Computed values

According to DFT (PBEsol), WC<sub>3</sub>O<sub>8</sub> (C2, No. 5) (under 8 GPa) has an a-axis lattice constant of 5.406 Å, a lattice parameter b of 5.899 Å, a unit-cell parameter c of 6.575 Å, a crystal density of 5.513 g/cm3, a mean distance to the closest neighbouring atom of 1.429 Å and a shortest W–X distance (X in the first shell) of 1.949 Å.
At the PBE+U level, Ag<sub>5</sub>BiMnO<sub>6</sub> (P-31c, No. 163) shows an a-axis lattice constant of 5.907 Å and a unit-cell parameter c of 12.46 Å.
At the DFT (PBEsol) level, ordered Hf<sub>0.5</sub>Zr<sub>0.5</sub>O<sub>2</sub> (Cmmm, No. 65) (-0.8% [001] uniaxial strain) shows an a-axis lattice constant of 6.846 Å, a lattice parameter b of 6.860 Å, a unit-cell parameter c of 3.194 Å, a crystal density of 7.388 g/cm3, a mean distance to the closest neighbouring atom of 2.079 Å and a shortest O–X distance (X in the first shell) of 2.077 Å.
At the DFT (PBE) level, RbLiGe2Cl6 (P4/mmm) (at 3 GPa) shows an a-axis lattice constant of 5.071 Å, a unit-cell parameter c of 10.19 Å, a crystal density of 2.856 g/cm3, a mean distance to the closest neighbouring atom of 2.733 Å and an average of the 6 shortest interatomic distances from the Ge site of 2.540 Å.
According to DFT (PBEsol), HfSi<sub>5</sub>N<sub>8</sub> (Pm, No. 6) has an a-axis lattice constant of 7.772 Å, a lattice parameter b of 2.986 Å, a unit-cell parameter c of 7.806 Å, a crystal density of 4.475 g/cm3, a mean distance to the closest neighbouring atom of 1.752 Å and a conventional-cell β of 118.0 deg.
According to DFT (PBEsol), InBN<sub>2</sub> (R3m, No. 160) has an a-axis lattice constant of 3.050 Å, a unit-cell parameter c of 15.52 Å, a crystal density of 6.125 g/cm3 and a mean distance to the closest neighbouring atom of 1.701 Å.
According to DFT (PBEsol), ordered Si<sub>0.5</sub>Sn<sub>0.5</sub> (Cm, No. 8) (biaxially strained by -1% in the (001) plane) has an a-axis lattice constant of 13.86 Å, a lattice parameter b of 4.173 Å, a unit-cell parameter c of 7.411 Å, a crystal density of 4.618 g/cm3, a mean distance to the closest neighbouring atom of 2.498 Å and a shortest Sn–X distance (X in the first shell) of 2.563 Å.
At the DFT (PBE) level, PdNiZn<sub>2</sub> (P4/mmm, No. 123) (+1.6% [110] uniaxial strain) shows an a-axis lattice constant of 3.060 Å, a unit-cell parameter c of 5.716 Å, a crystal density of 9.179 g/cm3, a mean distance to the closest neighbouring atom of 2.554 Å, a shortest Pd–X distance (X in the first shell) of 2.637 Å and a maximum first-shell bond length around palladium of 3.060 Å.
According to r2SCAN meta-GGA, SiO<sub>2</sub> (C222<sub>1</sub>, No. 20) (biaxially strained by -4.5% in the (100) plane) has an a-axis lattice constant of 4.869 Å, a lattice parameter b of 8.446 Å, a unit-cell parameter c of 7.835 Å, a crystal density of 2.477 g/cm3, a mean distance to the closest neighbouring atom of 1.602 Å and a shortest Si–X distance (X in the first shell) of 1.592 Å. As measured, SiO2 (C2221) has a = 5.034, b = 8.755, c = 8.212 Å (diffraction, on the paper's own axes). As measured, unstrained SiO2 (α-tridymite, C2221) has a density of 2.26 g/cm³.
At the DFT (PBEsol) level, Cd<sub>4</sub>HgSe<sub>2</sub>Te<sub>3</sub> (Imm2, No. 44) (biaxially strained by -0.5% in the (100) plane) shows an a-axis lattice constant of 4.525 Å, a lattice parameter b of 4.482 Å, a unit-cell parameter c of 31.20 Å, a crystal density of 6.251 g/cm3, a mean distance to the closest neighbouring atom of 2.726 Å and a shortest Hg–X distance (X in the first shell) of 2.799 Å.
At the DFT (PBE) level, Mg<sub>3</sub>CdZn<sub>4</sub>O<sub>8</sub> (Pm, No. 6) (under 6 GPa) shows an a-axis lattice constant of 5.225 Å, a lattice parameter b of 6.608 Å, a unit-cell parameter c of 5.670 Å, a crystal density of 4.876 g/cm3, a mean distance to the closest neighbouring atom of 1.970 Å and a shortest O–X distance (X in the first shell) of 1.925 Å.
At the DFT (PBEsol) level, In<sub>2</sub>GaTe<sub>2</sub>Se (P3m1, No. 156) (biaxially strained by -1.5% in the (0001) plane) shows an a-axis lattice constant of 4.155 Å, a unit-cell parameter c of 10.38 Å, a crystal density of 6.781 g/cm3, a mean distance to the closest neighbouring atom of 2.923 Å, a shortest In–X distance (X in the first shell) of 2.864 Å and a maximum first-shell bond length around indium of 3.060 Å.
According to r2SCAN meta-GGA, ZrMo3N4 (P-3m1) (at 3 GPa) has an a-axis lattice constant of 2.891 Å, a unit-cell parameter c of 11.49 Å, a crystal density of 8.691 g/cm3, a mean distance to the closest neighbouring atom of 2.178 Å, a shortest Mo–X distance (X in the first shell) of 2.155 Å and a maximum first-shell bond length around molybdenum of 2.192 Å.
According to DFT (PBEsol), FeB-type TiSi has an a-axis lattice constant of 6.455 Å, a lattice parameter b of 3.621 Å, a unit-cell parameter c of 4.964 Å, a crystal density of 4.348 g/cm3, a mean distance to the closest neighbouring atom of 2.468 Å and a shortest Ti–X distance (X in the first shell) of 2.544 Å. Measurements on TiSi (Pnma) find a = 6.55, b = 3.64, c = 4.99 Å (published cell of synthetic TiSi, on the paper's own axes) and a density of 4.21 g/cm³ (X-ray).
At the DFT (PBE) level, Na6O2ClI (P4/mmm) shows an a-axis lattice constant of 4.640 Å, a unit-cell parameter c of 9.282 Å, a crystal density of 2.761 g/cm3 and a mean distance to the closest neighbouring atom of 2.494 Å.
At the DFT (PBEsol) level, Mg<sub>3</sub>Ir (P6<sub>3</sub>/mmc, No. 194) (biaxially strained by +1.5% in the (0001) plane) shows an a-axis lattice constant of 4.608 Å, a unit-cell parameter c of 8.154 Å, a crystal density of 5.871 g/cm3, a mean distance to the closest neighbouring atom of 2.666 Å, a shortest Mg–X distance (X in the first shell) of 2.661 Å and a maximum first-shell bond length around magnesium of 3.010 Å. Measurements on unstrained Mg3Ir (P63/mmc) find a = 4.549, c = 8.229 Å (diffraction).
At the DFT (PBEsol) level, Ta<sub>2</sub>VC<sub>3</sub> (Immm, No. 71) (biaxially strained by +2.4% in the (100) plane) shows an a-axis lattice constant of 3.041 Å, a lattice parameter b of 4.470 Å, a unit-cell parameter c of 9.454 Å, a crystal density of 11.60 g/cm3, a mean distance to the closest neighbouring atom of 2.167 Å and a shortest C–X distance (X in the first shell) of 2.158 Å.
At the DFT (PBEsol) level, TaNbC2 (R-3m) shows an a-axis lattice constant of 3.142 Å, a unit-cell parameter c of 15.41 Å, a crystal density of 11.26 g/cm3 and a mean distance to the closest neighbouring atom of 2.217 Å.
At the rev-vdW-DF2 level, h-BN (P6<sub>3</sub>/mmc, No. 194) (-1% [1-100] uniaxial strain) shows an a-axis lattice constant of 2.493 Å, a unit-cell parameter c of 6.544 Å, a crystal density of 2.326 g/cm3, a mean distance to the closest neighbouring atom of 1.438 Å, a shortest B–X distance (X in the first shell) of 1.438 Å and a maximum first-shell bond length around boron of 1.446 Å. In the lab, unstrained BN (hexagonal (h-BN), P63/mmc) shows a = 2.504, c = 6.661 Å. In the lab, unstrained BN (hexagonal, P63/mmc) shows a density of 2.3 g/cm³.
At the DFT (PBE) level, Hf<sub>2</sub>Si<sub>3</sub>C<sub>5</sub> (R3m, No. 160) (biaxially strained by +2% in the (0001) plane) shows an a-axis lattice constant of 3.345 Å, a unit-cell parameter c of 40.48 Å, a crystal density of 6.368 g/cm3, a mean distance to the closest neighbouring atom of 1.958 Å, a shortest C–X distance (X in the first shell) of 1.854 Å and a maximum first-shell bond length around carbon of 2.112 Å.
According to DFT (PBEsol), TiCrN<sub>2</sub> (R-3m, No. 166) (under 4.5 GPa) has an a-axis lattice constant of 2.966 Å, a unit-cell parameter c of 13.74 Å, a crystal density of 6.086 g/cm3, a mean distance to the closest neighbouring atom of 2.050 Å, a shortest N–X distance (X in the first shell) of 2.039 Å and a maximum first-shell bond length around nitrogen of 2.081 Å.
At the DFT (PBE) level, tetragonal K<sub>2</sub>SnBr<sub>6</sub> shows an a-axis lattice constant of 7.551 Å, a unit-cell parameter c of 11.21 Å, a crystal density of 3.514 g/cm3, a mean distance to the closest neighbouring atom of 2.842 Å and a minimum nearest-neighbour distance for Sn of 2.651 Å. As measured, K2SnBr6 (phase not stated) has a density of 3.783 g/cm³.
At the DFT (PBEsol) level, Ti3SiO8 (C2/m) shows an a-axis lattice constant of 8.937 Å, a lattice parameter b of 5.782 Å, a unit-cell parameter c of 4.507 Å, a crystal density of 4.274 g/cm3, a mean distance to the closest neighbouring atom of 1.851 Å and a conventional-cell β of 90.15 deg.
According to DFT (PBEsol), MgF2 (Pa-3) (at 10 GPa) has an a-axis lattice constant of 4.817 Å, a crystal density of 3.702 g/cm3, a mean distance to the closest neighbouring atom of 1.968 Å, a shortest Mg–X distance (X in the first shell) of 1.968 Å, a maximum first-shell bond length around magnesium of 1.968 Å and a volume change of -7.295 %. Experiment gives MgF2 (P42/mnm) at ambient pressure a density of 3.18 g/cm³ (Irtran 1).
According to DFT (PBE), RbNaH<sub>2</sub>O<sub>2</sub> (Pm, No. 6) (biaxially strained by +2% in the (001) plane) has an a-axis lattice constant of 4.380 Å, a lattice parameter b of 4.212 Å, a unit-cell parameter c of 6.110 Å, a crystal density of 2.209 g/cm3, a mean distance to the closest neighbouring atom of 1.506 Å and a shortest Rb–X distance (X in the first shell) of 2.967 Å.
At the DFT (PBE) level, Nd5Co21B4 (P6/mmm) shows an a-axis lattice constant of 5.085 Å and a unit-cell parameter c of 17.56 Å. Experimentally, it has a = 5.099, c = 17.652 Å (diffraction).
At the DFT (PBEsol) level, InNbC<sub>2</sub> (P6<sub>3</sub>mc, No. 186) (biaxially strained by +1.2% in the (11-20) plane) shows an a-axis lattice constant of 3.556 Å, a unit-cell parameter c of 11.41 Å, a crystal density of 6.229 g/cm3, a mean distance to the closest neighbouring atom of 2.056 Å, a shortest C–X distance (X in the first shell) of 1.950 Å and a maximum first-shell bond length around carbon of 2.344 Å.
According to DFT (PBE), ordered Si<sub>0.5</sub>Ge<sub>0.5</sub> (P1, No. 1) (under 2.5 GPa) has an a-axis lattice constant of 5.728 Å, a lattice parameter b of 5.881 Å, a unit-cell parameter c of 5.881 Å, a crystal density of 4.358 g/cm3, a mean distance to the closest neighbouring atom of 2.392 Å and a shortest Ge–X distance (X in the first shell) of 2.418 Å.
At the PBE+U level, FeGaF5 (Cmcm) shows an a-axis lattice constant of 3.767 Å, a lattice parameter b of 10.12 Å and a unit-cell parameter c of 9.767 Å.
According to DFT (PBE), SnSiO4 (Cmmm) (+0.8% biaxial strain in the (100) plane) has an a-axis lattice constant of 6.303 Å, a lattice parameter b of 6.559 Å, a unit-cell parameter c of 3.004 Å, a crystal density of 5.636 g/cm3, a mean distance to the closest neighbouring atom of 1.858 Å and a shortest Sn–X distance (X in the first shell) of 2.040 Å.
At the r2SCAN meta-GGA level, skutterudite IrAs<sub>3</sub> shows an a-axis lattice constant of 8.515 Å, a crystal density of 8.973 g/cm3 and a mean distance to the closest neighbouring atom of 2.454 Å. Measurements on it find a = 8.467 Å (skutterudite, 298 K) and a density of 9.12 g/cm³ (skutterudite, 298 K, X-ray density).
At the PBE+D3(BJ) level, CdCl<sub>2</sub> (R-3m, No. 166) (biaxially strained by +2% in the (0001) plane) shows an a-axis lattice constant of 3.941 Å, a unit-cell parameter c of 17.21 Å, a crystal density of 3.944 g/cm3, a mean distance to the closest neighbouring atom of 2.673 Å, a shortest Cd–X distance (X in the first shell) of 2.673 Å and a maximum first-shell bond length around cadmium of 2.673 Å. When unstrained CdCl2 (CdCl2 type, R-3m) is measured, a = 3.846 Å. When unstrained CdCl2 (hexagonal, R-3m) is measured, the density is 4.05 g/cm³.